Crystal	Symmetry	Functional	Result	expt.
arsenopyrite-type rhodium diantimonide	-	DFT-r2SCAN	atomic volume 22.2 Å3/atom	volume = 21.58 Å³/atom (diffraction)
Cs3NaSn4	C2/c	DFT-PBE	formation energy from the elements -0.28 eV per atom	-
CdY2O4	No. 227	r²SCAN+U	magnetic moment per atom 0.00 μ_B/atom	-
Mo3Te3S	No. 148	a Pourbaix diagram (r²SCAN+D4, with tabulated energies of ions and oxides)	dissolved plus gaseous atom fraction on an O- and H-free basis (pH = 0, E = 0 V) 57 %; Pilling–Bedworth ratio for the O-containing solids formed at pH 0 and 0 V 0.0	-